{"formula": "V5Se2S2", "sg": "C2/m", "case": "+3.6% biaxial strain in the (001) plane", "xc": "DFT-r2SCAN", "unit-cell parameter a [Å]": 13.16, "lattice parameter b [Å]": 3.362, "lattice parameter c [Å]": 8.885, "calculated density [g/cm3]": 5.634, "avg. NN distance rNN [Å]": 2.433, "minimum first-shell coordination distance d_min of S [Å]": 2.376}
{"formula": "C5BCl2MnO5", "sg": "Fdd2", "case": "P = 1 GPa", "xc": "HSE06+D3", "unit-cell parameter a [Å]": 6.573, "lattice parameter b [Å]": 23.26, "lattice parameter c [Å]": 11.79, "calculated density [g/cm3]": 2.039, "avg. NN distance rNN [Å]": 1.323, "minimum first-shell coordination distance d_min of O [Å]": 1.140, "observed": "C5BCl2MnO5 (Fdd2): a = 6.776, b = 23.778, c = 12.024 Å (173 K, diffraction, on the paper's own axes)"}